{"formula": "Zr2ScKO6", "sg": "#38", "xc": "DFT-PBEsol", "electron effective mass [m_0]": 1.48}
{"formula": "WO3", "sg": "#221", "case": "-2.4% uniaxial strain parallel to [111]", "xc": "MACE-MPA-0 (machine-learned potential)", "atomic volume [Å³ per atom]": 14.3, "observed": "unstrained WO3 (P21/c): volume 13.22 Å³/atom (diffraction)"}
{"formula": "LiAg2", "sg": "P-62m", "xc": "DFT-r2SCAN", "calculated bandgap energy [eV]": 0.00}
{"formula": "Pd2LaAs2", "sg": "#139", "case": "+2% (001) biaxial strain, out-of-plane dimension fixed", "xc": "PET-OMAD-S (machine-learned potential)", "strain energy [meV per atom]": 10.66, "average in-plane stress (σxx + σyy)/2 (tensile > 0) [GPa]": 4.327}
{"formula": "GeBiInTe4", "case": "sheet, -0.5% biaxial strain in its plane", "xc": "DFT (LDA)", "remark": "doubtful: the k-points may have missed a band edge, or a crossing of bands", "hole effective mass (harmonic mean over directions) [m_0]": 0.282}
{"formula": "SnCs2Cl6", "sg": "#225", "xc": "DFT-r2SCAN", "calculated minimum direct band gap [eV]": 3.041, "observed": "band gap 3.9 eV (vacancy-ordered double perovskite)"}
{"formula": "FeCo2S4", "sg": "C2/m", "xc": "PET-OMat-S (machine-learned potential)", "remark": "without LO-TO splitting", "highest-frequency Γ mode without LO–TO splitting [cm-1]": 376}
{"formula": "CSi2N4", "sg": "P21/m", "case": "+2% uniaxial strain along [010]", "xc": "DFT-PBEsol", "strain energy [meV per atom]": 5.151, "σ (uniaxial, tension positive) [GPa]": 8.974}
{"formula": "MgV2O6", "sg": "C2/m", "case": "at 2.5 GPa", "xc": "DFT-PBE", "remark": "without LO-TO splitting", "highest-frequency Γ mode without LO–TO splitting [cm-1]": 995, "observed": "MgV2O6 (monoclinic brannerite-type, C2/m) at ambient pressure: highest zone-centre phonon 922 cm⁻¹ (powder, 300 K, Raman)"}
{"formula": "CaGeP2", "sg": "#156", "xc": "DFT-PBEsol", "calculated density [g/cc]": 2.826, "mean distance to the closest neighbouring atom [Å]": 2.388, "a-axis lattice constant [Å]": 3.993, "c-axis lattice parameter [Å]": 7.432, "average nearest-neighbor distance at the 4-coordinate Ca site [Å]": 2.725}
{"formula": "ordered Al0.5Ga0.5Sb", "sg": "#115", "xc": "DFT (LDA)", "atomic volume [Å³ per atom]": 28.1}
{"formula": "MoNbS4", "case": "isolated sheet, uniaxial ΔL/L0 = +1% along the in-plane direction orthogonal to a shortest lattice vector", "xc": "DFT-PBEsol", "N(E) within ~0.2 eV of EF [states/eV per atom]": 0.478, "strain energy [meV per atom]": 0.922, "uniaxial stress as force per unit width (positive for tension) [N/m]": 1.122}
{"formula": "W2SSe3", "sg": "P3m1", "xc": "PBE0@PBE", "calculated minimum direct band gap [eV]": 2.493}
{"formula": "ordered Hf0.75Zr0.25O2", "sg": "#111", "xc": "BLYP", "minimum optical phonon frequency ω_min at the Γ point (imaginary modes negative) [cm-1]": -50.15, "ε∞ (isotropic average)": 5.059, "isotropically averaged refractive index n(λ → ∞)": 2.249, "optical anisotropy Δn (ne − no)": -0.150}
{"formula": "nitratine (NaNO3)", "xc": "HSE06@PBE", "calculated bandgap energy [eV]": 5.19}
{"formula": "SnHfZn2O6", "sg": "#146", "xc": "DFT-PBE", "atomic volume [Å³ per atom]": 11.9}